Calculated properties

compound & symmetry & case & functional & remark & result & measured \\
\hline
Ba3NiO4 & R-3c & - & WC & - & highest spin magnetic moment among all atomic sites 1.249 Bohr magnetons & - \\
PbFCl-type BaFI & - & - & PBE0 & - & calculated bandgap 5.61 eV & - \\
trigonal W$_2$MoSiC$_4$ & P3m1, #156 & - & HSE & - & DOS within ~0.4 eV of E$_F$ 0.393 states/eV per atom & - \\
hexagonal Ga$_4$SiC$_4$ & P6$_3$mc, #186 & on the lattice of Al4SiC4 & HSE & - & calculated bandgap 1.98 eV & - \\
tetragonal Cs$_2$AlH$_4$F & P4/mmm, #123 & - & HSE06+BSE & - & binding energy of the lowest zero-momentum exciton 1.026 eV & - \\
cubic cesium lanthanum tantalum oxide (CsLaTa$_2$O$_6$) & Fm$\bar{3}$m, #225 & - & MACE-MPA-0 (machine-learned potential) & - & bulk elastic modulus 179 GPa & - \\
orthorhombic chromium monoboride (CrB) & Cmcm, #63 & - & optB88-vdW & - & DOS within ~0.2 eV of E$_F$ 0.661 states/eV per atom; average band velocity magnitude at E$_F$ 3.407 10⁵ m/s & - \\
rhombohedral CaMgC$_2$N$_4$ & R$\bar{3}$m, #166 & - & GGA-PBEsol & - & harmonic mean of the directional hole effective masses 1.093 mₑ; arithmetic mean of the Voigt and Reuss shear moduli 20.90 GPa; Young's modulus E in the Hill approximation 58.01 GPa; elastic stiffness coefficient c$_{11}$ 111.3 GPa; elastic stiffness coefficient c$_{12}$ 45.56 GPa & - \\
orthorhombic NbRuIrCu intermetallic & Pmmm, #47 & +2.4% biaxial strain in the (001) plane, other dimensions held & revTPSS & - & calculated bandgap 0.00 eV & - \\
MgZnO2 & Pmmn & - & HSE & - & calculated direct band gap 4.746 eV & MgZnO2 (alloy, P63mc): band gap 4.5 eV (film) \\
Pb2HfNbO6 & P4/mmm, tetragonal & - & r²SCAN & - & formation energy per atom -2.43 eV atom⁻¹ & - \\
tetragonal hafnium niobium nitride (Hf$_4$NbN$_4$) & I4/m, #87 & at 10 GPa & r²SCAN & - & ΔV/V$_0$ -3.513 % & - \\
Zr3Pt2Si4 & C2/m & -0.75% biaxial strain in the (010) plane & r²SCAN & - & V/N 16.6 A^3/atom & - \\
monoclinic Pb$_7$SnS$_6$Se$_2$ & C2/m, #12 & - & HSE & - & shortest bond length from Se to its first coordination sphere 3.040 Å; d$_{max}$ from Se to its first coordination shell 3.077 Å & - \\
orthorhombic CaLaAlSn intermetallic & Amm2, #38 & - & HSE & - & transverse sound velocity v$_t$ of the polycrystalline aggregate 2.641 km/s; Debye temperature from elastic constants 279.9 K & - \\
LiNbO3-type magnesium titanate & R3c, #161 & - & PBEsol+DMFT & - & largest lasting magnetic moment of any d shell in the paramagnetic regime 0.010 Bohr magnetons; largest equal-time local magnetic moment of any d shell 1.173 Bohr magnetons & - \\
monoclinic C$_2$H$_{12}$Ga$_2$N$_2$ & P2$_1$/c, #14 & - & PBEsol+D3(BJ) & - & calculated direct band gap 4.765 eV & - \\
orthorhombic GaAl$_3$P$_2$As$_2$ & Amm2, #38 & -2.4% biaxial strain in the (010) plane & HSE & - & V/N 21.0 A^3/atom & - \\
trigonal Ti$_3$Sn$_2$S$_3$Se$_7$ & P3m1, #156 & on the lattice of Hf3Sn2S3Se7 & HSE & - & calculated bandgap 0.83 eV & - \\
Pt2Pd3 & I4/mmm & - & EAM (force field) & - & elastic stiffness coefficient c$_{44}$ 82.04 GPa; ν$_{VRH}$ 0.387; longitudinal acoustic velocity (polycrystalline average) 4.582 km/s; transverse sound velocity v$_t$ of the polycrystalline aggregate 1.971 km/s; Debye temperature from elastic constants 270.6 K & - \\
trigonal Sr$_2$CN$_2$F$_2$ & P$\bar{3}$m1, #164 & - & HSE06+BSE & - & binding energy of the lowest zero-momentum exciton 1.334 eV; BSE refractive index at 589 nm 1.684 & - \\
tetragonal FePt$_2$Ni intermetallic & P4/mmm, #123 & -0.75% biaxial strain in the (001) plane & r²SCAN & - & DOS within ~0.2 eV of E$_F$ 0.576 states/eV per atom; average band velocity magnitude at E$_F$ 4.464 10⁵ m/s; spin polarisation near the Fermi level -52.61 %; highest spin magnetic moment among all atomic sites 3.491 Bohr magnetons; energy relative to the unstrained structure 1.444 meV per atom; mean biaxial stress (tension positive) -2.415 GPa & - \\
Al8GaInAs4P6 & Pm & (001)-plane biaxial strain: -0.75% & GGA-PBEsol & - & V/N 21.6 A^3/atom & - \\
TiPtS4 & P2/m & - & rev-vdW-DF2 & - & formation energy per atom -0.90 eV atom⁻¹ & - \\
tetragonal bismuth oxytelluride (Bi$_2$O$_2$Te) & I4/mmm, #139 & -0.5% uniaxial strain along [110] & PET-OMAD-S (machine-learned potential) & - & V/N 19.8 A^3/atom & - \\
orthorhombic tungsten indium oxide (WInO$_4$) & Cmmm, #65 & - & GGA-PBEsol & - & DOS within ~0.2 eV of E$_F$ 0.216 states/eV per atom & - \\
tetragonal ordered Hf$_{0.8}$Zr$_{0.2}$Mn & P4/mmm, #123 & - & PET-OMat-S (machine-learned potential) & - & arithmetic mean of the Voigt and Reuss shear moduli 50.32 GPa; Young's modulus E in the Hill approximation 134.0 GPa; elastic stiffness coefficient c$_{11}$ 222.2 GPa; elastic stiffness coefficient c$_{12}$ 88.11 GPa; elastic stiffness coefficient c$_{13}$ 87.68 GPa; elastic stiffness coefficient c$_{33}$ 221.9 GPa & - \\
L21 NbCo$_2$Al & - & at 8 GPa & GGA-PBEsol & - & DOS within ~0.2 eV of E$_F$ 0.433 states/eV per atom; average band velocity magnitude at E$_F$ 2.815 10⁵ m/s; highest spin magnetic moment among all atomic sites 0.967 Bohr magnetons & NbCo2Al (Fm-3m) at ambient pressure: ordered moment 0.67 μB (for Co) \\
tetragonal uranium cobalt phosphide (UCoP$_2$) & P4/nmm, #129 & +2% uniaxial strain along [001] & r²SCAN & - & DOS within ~0.2 eV of E$_F$ 0.658 states/eV per atom; spin polarisation near the Fermi level 64.01 %; highest spin magnetic moment among all atomic sites 2.096 Bohr magnetons & - \\
YPt2Sn & P63/mmc & +3% uniaxial strain along [1-100] & PET-OMAD-S (machine-learned potential) & - & V/N 19.9 A^3/atom & - \\
Ir2PtAl3 & P4/mmm & - & rev-vdW-DF2 & - & DOS within ~0.2 eV of E$_F$ 0.210 states/eV per atom; arithmetic mean of the Voigt and Reuss shear moduli 90.72 GPa; Young's modulus E in the Hill approximation 239.1 GPa; elastic stiffness coefficient c$_{11}$ 389.0 GPa; elastic stiffness coefficient c$_{12}$ 111.6 GPa; elastic stiffness coefficient c$_{13}$ 181.1 GPa & - \\
C10H6Cl6N2O2 & P-1 & - & HSE06+D3(BJ) & doubtful: it includes the strain energy of another functional's geometry & formation energy per atom -0.25 eV atom⁻¹ & - \\